First-principles data

Crystal	Symmetry	System	Method	Result	experimental value
RaCrS2	P4/nmm, No. 129	+1.5% biaxial strain in the (001) plane	TASK	density of electronic states g(E) within roughly 0.2 eV on either side of the Fermi level 0.143 states/eV per atom; spin polarisation of the electronic states near the Fermi level 100 %; highest spin magnetic moment among all atomic sites 3.844 μB	-
MgMoN2	P63/mmc	-	OFR2	V/N 9.6 Å3/atom	volume 9.68 Å³/atom (298 K, diffraction)